First-principles data

| Crystal | Space group | System | Theory | Remark | Result | expt. |
|---|---|---|---|---|---|---|
| ordered Ta₀.₅Nb₀.₅MoP₂ | Pmm2 | - | mBEEF | - | density of states within about 0.2 eV of the Fermi energy 0.402 states/eV per atom | - |
| ordered Cd₀.₅Hg₀.₂₅Zn₀.₂₅Te | R3m | - | hybrid DFT (HSE06) | doubtful: it includes the strain energy of another functional's geometry | enthalpy of formation -0.50 eV/atom | - |
| zirconium monogermanide (ZrGe) | Cmcm | - | hybrid DFT (HSE06) | - | density of states within about 0.2 eV of the Fermi energy 0.274 states/eV per atom | - |
| sudovikovite (platinum diselenide) | - | - | DFT (LDA) | doubtful: it relaxed to a cell whose proportions differ from the given one's by over 8% | volume per atom 19.3 Å³ per atom | volume 20.18 Å³/atom (diffraction) |
| Au₂Si | Fm3̄m | - | TM | - | density of states within about 0.2 eV of the Fermi energy 0.360 states/eV per atom; avg. Fermi velocity v_F 11.71 10⁵ m/s | - |
| Zr2AuAg | I4/mmm | - | DFT (PBEsol) | - | enthalpy of formation -0.32 eV/atom | - |
| clinosafflorite (cobalt diarsenide) | - | uniaxial strain ε = -0.5% along [010] | PET-OMat-S (machine-learned potential) | - | volume per atom 15.6 Å³ per atom | unstrained CoAs2 (P21/c): volume 15.42 Å³/atom (diffraction) |
| Fe4AlGaB4 | C2/m | - | SevenNet-l3i5 (machine-learned potential) | - | isotropic aggregate V_S 3.383 km s⁻¹; Debye temperature from elastic constants 534.1 K | - |
| ordered Cd₀.₇₅Zn₀.₂₅Te | Amm2 | +3% strain along [100], no Poisson relaxation | PBE0-1/3 | - | computed energy gap 2.63 eV | - |
| MgCd4S5 | I-4m2 | - | DFT (PBEsol) | - | enthalpy of formation -0.78 eV/atom | - |
| CaPdAl₆ | P4/mmm | - | DFT (PBEsol) | without LO-TO splitting | ω_max(Γ) 401 cm^-1 | - |
| Zr3TiTa4Si4 | Amm2 | - | DFT (PBEsol) | doubtful: it relaxed to a cell whose proportions differ from the given one's by over 8% | volume per atom 17.4 Å³ per atom | - |
| Bi3Sb3WO12 | R3 | - | DFT (r2SCAN) | doubtful | electron band mass 1.11 m_e | - |
| CaMg₃ | P6₃/mmc | - | revTPSS | - | enthalpy of formation -0.05 eV/atom | - |
| Ti₅Pd | Cmmm | uniaxial strain ε = +1% along [100] | hybrid DFT (HSE06) | - | volume per atom 16.5 Å³ per atom | - |
| Ba2Ag3Ga | Pmm2 | - | DFT (r2SCAN) | - | density of states within about 0.2 eV of the Fermi energy 0.596 states/eV per atom | - |